When cadmium silicon arsenide (P-4m2) is calculated with r2SCAN, the cell volume per atom is 24 A^3/atom.
In the lab, BN (P63/mmc) shows a volume of 9.04 Å³/atom (diffraction). When hexagonal boron nitride is calculated with r2SCAN+rVV10, the cell volume per atom is 9 A^3/atom.
We ran r2SCAN on Cs5K3S2Se2 (Cm) (+2.4% uniaxial strain parallel to [100]) and found that its cell volume per atom is 44 A^3/atom.
We ran r2SCAN on MgScCu4 (F-43m) (-2% uniaxial strain parallel to [111]) and found that its cell volume per atom is 14 A^3/atom.